Calculated properties

monoclinic TaZrCaNaO6 (P21) by r2SCAN => atomic volume 12.3 Å³ per atom
orthorhombic Ga3Se2S (Cmcm) by r2SCAN+rVV10 => atomic volume 23.6 Å³ per atom
tetragonal BeZnMg2Se4 (I-4) by r2SCAN => atomic volume 22.9 Å³ per atom
trigonal Be2Zr3Si2Sb2 (P-3m1) by r2SCAN => atomic volume 18.1 Å³ per atom
tetragonal SnAcGe (I41md) by r2SCAN => atomic volume 29.7 Å³ per atom
monoclinic Zr2NaN3 (C2/m) by r2SCAN => atomic volume 12.4 Å³ per atom
orthorhombic platinum digermanide (PtGe2) (Pnnm) by r2SCAN => atomic volume 17.7 Å³ per atom [experiment: volume = 17.39 Å³/atom (diffraction)]
CsSe4S5 (P-1) by PBEsol => atomic volume 27.0 Å³ per atom
monoclinic Ir2RhS4 (C2/m) by r2SCAN+rVV10 => atomic volume 15.9 Å³ per atom
In2Zr8N9 (R-3m) by r2SCAN => atomic volume 13.7 Å³ per atom
tetragonal PdTa2 (P4/nmm) by r2SCAN => atomic volume 16.9 Å³ per atom
orthorhombic Cu8Ni5Te2 (Amm2) by r2SCAN => atomic volume 13.1 Å³ per atom